Task: estimate the DFT (PBEsol) result for AlNiTa2 (space group #25) (at p = 8 GPa).
Answer: density of states at the Fermi energy 0.823 states/eV per atom and average vF 2.590 10⁵ m/s

Task: estimate the DFT (PBE) result for GeO6Si2 (space group #21) (+2% biaxial strain parallel to (001)).
Answer: maximum distance from Si to its first-shell neighbors 1.631 angstrom and (001) out-of-plane strain -2.531 %

Q: What does PBE0 give for Mn2O6SnTi (space group #146)?
A: The net magnetization is 0.0 μB/atom.

Q: What does PW91 give for Au4Pd5Sn3 (space group #156) (in the unit cell of Au4Cu5Sn3)?
A: The electronic density of states near the Fermi level (within about 0.4 eV) is 0.373 states/eV per atom.

Task: estimate the DFT (PBE) result for WMoS2Se2 (space group P-6m2) (remark: doubtful: it includes the strain energy of another functional's geometry).
Answer: formation energy per atom -0.7 eV/atom

Q: What does Vashishta (force field) give for silicon dioxide (space group #20) (-3% biaxial strain parallel to (100))?
A: The energy relative to the unstrained structure is 5.991 meV atom⁻¹ and the avg. in-plane stress (+ = tension) is -2.329 GPa.

Q: What does r2SCAN meta-GGA give for cubic perovskite cesium tin triiodide (+1.2% uniaxial strain parallel to [111])?
A: The cell length a is 6.250 angstrom, the D_calc is 4.302 g/cm³, the mean nearest-neighbour (NN) spacing is 3.379 angstrom, the shortest Cs nearest-neighbour distance is 4.395 angstrom, the maximum distance from Cs to its first-shell neighbors is 4.443 angstrom and the avg. transverse strain εT is -0.435 %.
Measurements on unstrained CsSnI3 (α, cubic perovskite, Pm-3m) find a = 6.219 Å (high-temperature phase, stable above 426 K).

Task: estimate the DFT-LDA result for nickel(II) tungstate (space group #65) (↑↓↑↓ spin stacking of (110) planes) (remark: doubtful: it includes the strain energy of another functional's geometry).
Answer: ΔE relative to the ferromagnetic (FM) start -11.77 meV per Ni atom

Task: estimate the SevenNet-0 (machine-learned potential) result for Au2PdPt (space group #10).
Answer: cell volume per atom 17 Å³/atom

Q: What does MACE-MPA-0 (machine-learned potential) give for Ba3O9Ti2Zr (space group #123) (sheared by +3% between the [110] and [001] axes)?
A: The shear stress is 2.860 GPa.

Task: estimate the SevenNet-0 (machine-learned potential) result for Bi2O2Se (space group I4/mmm) (+0.8% biaxial strain in the (110) plane).
Answer: cell volume per atom 19 Å³/atom
In the lab, unstrained Bi2O2Se (I4/mmm) shows a volume of 18.49 Å³/atom (diffraction).

Task: estimate the DFT (PBEsol) result for CuF6MnV (space group #102).
Answer: electronic density of states near the Fermi level (within about 0.4 eV) 0.529 states/eV per atom, spin polarization around the Fermi energy 92.76 % and largest on-site spin moment 4.090 μB

Task: estimate the r2SCAN meta-GGA result for carbon (space group #148).
Answer: longitudinal sound velocity vl (polycrystalline) 17.15 km s⁻¹, vt (polycrystal) 11.87 km s⁻¹ and elastic-constant Debye temperature TD 2159 K
In the lab, C (diamond, Fd-3m) shows a longitudinal speed of sound of 18 km/s (293 K), a transverse speed of sound of 12300 m/s, or 12.3 km/s and a Debye temperature of 2230 K (low-temperature value).

Task: estimate the DFT-LDA result for rutile magnesium difluoride (+3% biaxial strain parallel to (001)).
Answer: energy relative to the unstrained structure 10.44 meV atom⁻¹ and avg. in-plane stress (+ = tension) 5.636 GPa

Q: What does GW (G0W0@PBE) give for GeSiO4 (space group Cmmm)?
A: The calculated VBM–CBM gap is 5.2 eV.

Q: What does DFT (PBE) give for Ba2NbO6Ru (space group #123) (at p = 1.5 GPa)?
A: The cell volume per atom is 14 Å³/atom.

Q: What does PET-OMat-S (machine-learned potential) give for CSi5 (space group #156)?
A: The cell volume per atom is 17 Å³/atom.

Task: estimate the PET-OMat-S (machine-learned potential) result for Si4TiWZr2 (space group #25).
Answer: frequency of the lowest Γ-point optical mode (negative values denote imaginary frequencies) 70.76 cm⁻¹

Task: estimate the PBE+D3(BJ) result for CuIn2 (space group #164).
Answer: cell volume per atom 21 Å³/atom

Task: estimate the SevenNet-0 (machine-learned potential) result for CrN3TiZr (space group #44) (-1% biaxial strain parallel to (001)).
Answer: cell volume per atom 10 Å³/atom

Q: What does PET-OMAD-S (machine-learned potential) give for Cu2ZrSb2 (space group P-3m1)?
A: The elastic stiffness constant C44 is 22.62 GPa, the Poisson's ratio (Voigt–Reuss–Hill average) is 0.306, the longitudinal sound velocity vl (polycrystalline) is 3.776 km s⁻¹, the vt (polycrystal) is 1.997 km s⁻¹ and the elastic-constant Debye temperature TD is 244.1 K.

Q: What does DFT-LDA give for ordered HgS0.5Se0.5 (space group #156) (+1.2% biaxial strain parallel to (0001))?
A: The energy relative to the unstrained structure is 1.849 meV atom⁻¹ and the avg. in-plane stress (+ = tension) is 0.933 GPa.

Task: estimate the MACE-MPA-0+D3(BJ) (machine-learned potential) result for O6PbSn2Zn (space group #8).
Answer: formation energy per atom -1.6 eV/atom

Q: What does DFT (PBEsol) give for NiCu2Zn (space group P4/mmm) (+2% biaxial strain in the (001) plane, other dimensions held)?
A: The mean nearest-neighbour (NN) spacing is 2.555 angstrom, the shortest Cu nearest-neighbour distance is 2.555 angstrom and the maximum distance from Cu to its first-shell neighbors is 2.567 angstrom.

Task: estimate the HSE06 hybrid DFT result for AlGaNP (space group #160) (at p = 2.5 GPa).
Answer: calculated VBM–CBM gap 0.0 eV

Task: estimate the DFT (PBE) result for ordered Zr0.2Ti0.8N (space group #71) (+1% biaxial strain parallel to (001)).
Answer: electronic density of states near the Fermi level (within about 0.2 eV) 0.443 states/eV per atom, energy relative to the unstrained structure 3.189 meV atom⁻¹ and avg. in-plane stress (+ = tension) 5.211 GPa

Task: estimate the PBE+D3(BJ) result for SbB5N6 (space group R32) (on the lattice of AlB5N6) (remark: doubtful).
Answer: electronic density of states near the Fermi level (within about 0.4 eV) 0.377 states/eV per atom

Q: What does HSE03 give for AlLu4NbO10 (space group #9) (+3% biaxial strain parallel to (001))?
A: The calculated VBM–CBM gap is 4.8 eV.

Task: estimate the PW91 result for Lu2Ni12P7 (space group #174) (+4.5% biaxial strain parallel to (0001)).
Answer: electronic density of states near the Fermi level (within about 0.4 eV) 0.564 states/eV per atom

Task: estimate the PET-OMat-S (machine-learned potential) result for Y3Sc2GaN6 (space group P3m1) (remark: without LO-TO splitting).
Answer: highest-frequency Γ mode without LO–TO splitting 594 cm⁻¹

Q: What does PBE+D3(BJ) give for InSbSeTe2 (space group #160)?
A: The frequency of the lowest Γ-point optical mode (negative values denote imaginary frequencies) is 48.39 cm⁻¹.

Task: estimate the rev-vdW-DF2 result for Ge2Sc2Te5 (space group #164).
Answer: calculated smallest valence-to-conduction band gap at the same k-point 0.780 eV